Calculated properties

Crystal & Space group & System & Method & Remark & Highest optical phonon frequency at Γ [1/cm] & experiment \\
\hline
BaAg₂GeSSe₃ & P1 & +2% uniaxial strain along [100] & DFT-HSE06 & without LO-TO splitting & 372 & - \\
CdSiN2 & I-42d & at 15 GPa & DFT-PBEsol & without LO-TO splitting & 975 & - \\
Rb₂SrOsO₆ & Fm3̄m & - & DFT-PBEsol & without LO-TO splitting & 832 & - \\
MnPd₂PtO₆ & Cmmm & -0.75% biaxial strain in the (001) plane & DFT-PBEsol & without LO-TO splitting & 728 & - \\
MgPtPd2 & P4/mmm & -1% biaxial strain in the (001) plane & vdW-DF-cx & without LO-TO splitting & 293 & - \\
CsCl₂ & C2/m & - & DFT-PBEsol & without LO-TO splitting & 346 & - \\
D022 VNi₃ & I4/mmm & +1.12% shear strain between [100] and [001] & DFT-PBEsol & without LO-TO splitting & 279 & - \\
GaB₃As₃Bi & P3m1 & - & DFT-r2SCAN & without LO-TO splitting & 656 & - \\
Ca₂ZrO₄ & Pbam & - & r2SCAN+D3(BJ)-ATM & without LO-TO splitting & 657 & - \\
rubidium tellurite & P321 & +1.5% biaxial strain in the (0001) plane & HISS & without LO-TO splitting & 821 & - \\
manganese disulfide & R3̄m & - & rVV10 & without LO-TO splitting & 341 & MnS2 (pyrite, Pa-3): highest zone-centre phonon = 480 cm⁻¹ (powder, Raman scattering in diamond anvil cell) \\
palmierite-type Ba₃Nb₂O₈ & - & -1.6% biaxial strain in the (0001) plane & DFT-PBEsol & without LO-TO splitting & 850 & - \\
In₂Bi₂Se₅ & P3̄m1 & -1.5% biaxial strain in the (0001) plane & r2SCAN+D3(BJ) & without LO-TO splitting & 179 & - \\
trimanganese silicide & Pm3̄m & on the lattice of Mn3Ge & DFT-r2SCAN & without LO-TO splitting & 258 & - \\
Rb₄GaBr₅ & I4 & on the lattice of K4GaBr5 & PET-OMat-S (machine-learned potential) & without LO-TO splitting & 116 & - \\
ZrPtGe & P6₃mc & - & DFT-HSE06 & without LO-TO splitting & 240 & - \\
ZnPd2Cu & Fm-3m & +0.8% biaxial strain in the (110) plane & DFT-r2SCAN & without LO-TO splitting & 212 & - \\
ScBrI₂ & C2/m & - & r2SCAN+D3(BJ) & without LO-TO splitting & 263 & - \\
Zn4SSe2Te & R3m & - & PET-OMat-S (machine-learned potential) & without LO-TO splitting & 295 & - \\
CuInSe2 & Pm & at 0.5 GPa & PET-OMAD-S+D3(BJ) (machine-learned potential) & without LO-TO splitting & 249 & CuInSe2 (I-42d) at ambient pressure: highest zone-centre phonon = 212 cm⁻¹ (unpolarised far-infrared reflectivity) \\
Sr₂MnSeO₆ & I4/m & - & DFT-r2SCAN & not the ground state; without LO-TO splitting & 598 & - \\
Mg₂SeBr₂ & P3̄m1 & - & PET-OMAD-S+D3(BJ) (machine-learned potential) & without LO-TO splitting & 335 & - \\
SrFe₂C₂ & I4/mmm & - & HISS & without LO-TO splitting & 622 & - \\
GeBiTe₂Se & C2 & - & PET-OMat-S+D3(BJ) (machine-learned potential) & without LO-TO splitting & 291 & - \\